DFT results

Compound; Symmetry; Case; Functional; Result; observed
SrSc2O4; Cmcm; -; DFT-PBE; "mass per unit volume 4.47 g/cm3; ΔE vs. competing phases 26 meV atom⁻¹; E_coh per atom 6.50 eV atom⁻¹"; SrSc2O4 (Pnma): density = 4.59 g/cm³
PdAlO₂; R3̄m; -; DFT-r2SCAN; bulk modulus K 207 GPa; -
LiYSiO4; Pnma; -; DFT-HSE06; average volume per atom 12.0 Å³ per atom; -
BiSn₂Se₂I₃; Cmc2₁; -; r2SCAN+rVV10; "mass per unit volume 6.08 g/cm3; ΔE vs. competing phases 19 meV atom⁻¹; E_coh per atom 2.89 eV atom⁻¹"; -
LiThFeH5; C2221; -; DFT-r2SCAN; ΔEf -0.41 eV atom⁻¹; -
Sr2MgMn3Sb4; C2; -; DFT-r2SCAN; average volume per atom 28.8 Å³ per atom; -
LiTiVO₅; Aem2; -; DFT-HSE06; computed minimum vertical gap between the valence and conduction bands 3.93 eV; -
LuAgTe₂; P3m1; -; vdW-DF-cx; average volume per atom 29.9 Å³ per atom; -
CsCo2Te2; Cmmm; -; DFT-r2SCAN; "largest atom-resolved magnetic moment 2.06 μB; μ_0M_s 0.00 T; energy by which FM order is favored over the best competing order -49 meV per magnetic atom"; -
ZnP2O6; Cc; -; r2SCAN+rVV10; net spin moment 0.00 μ_B/atom; -
LiZrSe2Cl; P-3m1; -; r2SCAN+rVV10; average volume per atom 23.4 Å³ per atom; -
distrontium cuprate; Pmmm; -; DFT-r2SCAN; "mass per unit volume 5.47 g/cm3; ΔE vs. competing phases 25 meV atom⁻¹; E_coh per atom 4.96 eV atom⁻¹"; -
BaPtSi; P2₁3; -; DFT-PBE; net spin moment 0.00 μ_B/atom; -
LiRa₂IO₆; Fm3̄m; -; DFT-r2SCAN; net spin moment 0.00 μ_B/atom; -
SrZrSe3; Pnma; compare: elements; DFT-PBE; "equilibrium volume V0 (GGA-PBE) 26.40 Å³ per atom; energy of formation calculated with the PBE functional -1.617 eV atom⁻¹"; -
CuFe₃O₆; R32; -; DFT-r2SCAN; ΔEf -1.37 eV atom⁻¹; -
KMnTe₂; I4̄m2; -; r2SCAN+rVV10; net spin moment 1.00 μ_B/atom; -
NiFe2F6; P1; -; r2SCAN+U; ΔEf -2.37 eV atom⁻¹; -
lithium hafnate; C2/c; -; DFT-r2SCAN; average volume per atom 9.9 Å³ per atom; -
MgRe4Si2; P42/mnm; -; DFT-PBEsol; average volume per atom 15.3 Å³ per atom; -
TlBiP₂S₆; P2₁; -; DFT-PBE; average volume per atom 26.0 Å³ per atom; volume = 23.81 Å³/atom (273 K, diffraction)
CoMn4O4(PO4); I-4m2; -; DFT-r2SCAN; average volume per atom 10.8 Å³ per atom; -
CaPbEu₂Se₄; Pmmm; -; DFT-r2SCAN; ΔEf -1.90 eV atom⁻¹; -
MgMnFe2As2; P4mm; double counting: fixed, kelvin: 600; PBEsol+DMFT at 600 K with a fixed double counting; smaller of the magnetic-ion shares of the valence and conduction band edge states in DMFT, taken as 0 when no gap exists or a wide band sets it 0.0 %; -
LaB₂C₂; P4/mbm; -; DFT-r2SCAN; "mass per unit volume 5.28 g/cm3; ΔE vs. competing phases -99 meV atom⁻¹; Fermi-level density of states 0.17 per eV per atom"; -
K₂NaAlP₂; Ibam; -; vdW-DF3-opt2; average volume per atom 24.6 Å³ per atom; -
CaMn₄O₈; P1̄; -; r2SCAN+U; ΔEf -2.15 eV atom⁻¹; -
alpha-NaFeO2-type SrHfN₂; -; compare: structure; LDA against the same structure; relative energy ΔE_LDA with respect to the trial's reported lower-energy structure -32 meV atom⁻¹; -
CdFeOCl₃; P2/m; transition: Néel; r2SCAN+U fit to orders; "Weiss temperature θ from a fit to spin-configuration energies -1416 K; magnon bandwidth from energy mapping 138 meV; spin-wave velocity (total-energy mapping) 63.2 km s⁻¹"; -
Cs₂NiAs₂; P2₁/c; -; DFT-r2SCAN; "largest atom-resolved magnetic moment 0.01 μB; μ_0M_s 0.02 T; abs((N_↑ − N_↓)/(N_↑ + N_↓)) at EF 22 %"; -
HgCdSe2; R3m; -; DFT-HSE06; computed minimum vertical gap between the valence and conduction bands 0.53 eV; -
BC₄N; P3m1; -; r2SCANh; net spin moment 0.00 μ_B/atom; -